Computed values

crystal, space group, functional, result, experiment
LiCu3BeSi2SeS6, "Cc, monoclinic", HSE06 hybrid DFT, calculated least direct gap 1.97 eV; calculated band gap with spin-orbit coupling 1.84 eV; density 3.53 g/cm³; energy above competing phases 30 meV/atom, -
HgCd4Te5, R3m, HSE06+D3, calculated least direct gap 1.13 eV; calculated band gap with spin-orbit coupling 0.82 eV; density 6.38 g/cm³; energy above competing phases 2 meV/atom, "HgCd4Te5 (alloy, F-43m): band gap 1.05 eV (300 K, optical transmission)"
Cd2BeTe3, "Cmc2_1, orthorhombic", HSE06 hybrid DFT, calculated least direct gap 2.31 eV, -
sodium tantalum oxide, "R-3, rhombohedral", HSE06 hybrid DFT, calculated least direct gap 6.39 eV; calculated band gap with spin-orbit coupling 6.32 eV, "NaTaO3 (perovskite, Pnma): band gap 4.0 eV (powder, solid-state synthesis at 850 °C), band gap 4.0 eV (approximate)"
Li2MgCdTe2Br2, "Pmc2_1, orthorhombic", r2SCAN meta-GGA, calculated least direct gap 2.31 eV, -
κ-gallia, -, HSE06 hybrid DFT, calculated least direct gap 4.29 eV; density 6.12 g/cm³; energy above competing phases 21 meV/atom, "smallest direct gap 5.0 eV (ε (κ)); Ga2O3 (corundum, R-3c): density 6.44 g/cm³ (calculated from unit cell)"
CaY2Co2Si3O12, "I4_1/acd, tetragonal", r2SCANh, calculated least direct gap 3.53 eV; density 4.63 g/cm³; energy above competing phases -13 meV/atom, -
Ca4Zn2As2Te3, P-3m1, HSE06 hybrid DFT, calculated least direct gap 1.07 eV; calculated band gap with spin-orbit coupling 0.87 eV; density 4.60 g/cm³; energy above competing phases 25 meV/atom, -
Sb3O4F7, "P2_1/m, monoclinic", HSE06 hybrid DFT, calculated least direct gap 3.92 eV; calculated band gap with spin-orbit coupling 3.76 eV, -
S3O7, "P1, triclinic", HSE06 hybrid DFT, calculated least direct gap 5.16 eV, -
ordered Ga0.25Al0.75N, "Cmcm, orthorhombic", HSE06 hybrid DFT, calculated least direct gap 4.72 eV; density 3.88 g/cm³; energy above competing phases 41 meV/atom, "Ga0.25Al0.75N (alloy, wurtzite, P63mc): band gap 5.25 eV (film, 300 K, deep-UV photoluminescence)"
Cs2AgH2I2F3, "C2, monoclinic", HSE06 hybrid DFT, calculated least direct gap 3.86 eV; calculated band gap with spin-orbit coupling 3.59 eV, -
Tl2BaO2, "R-3m, rhombohedral", HSE06 hybrid DFT, calculated least direct gap 2.53 eV; calculated band gap with spin-orbit coupling 2.28 eV, -
GdLuScH3O3, "Imm2, orthorhombic", HSE06 hybrid DFT, calculated least direct gap 4.56 eV; calculated band gap with spin-orbit coupling 4.26 eV; density 6.97 g/cm³; energy above competing phases 60 meV/atom, -
Al2W3N6, Cm, HSE06 hybrid DFT, calculated least direct gap 1.91 eV; calculated band gap with spin-orbit coupling 1.53 eV, -
K6Tl3Hg10VS20, C2, HSE06 hybrid DFT, calculated least direct gap 1.82 eV, -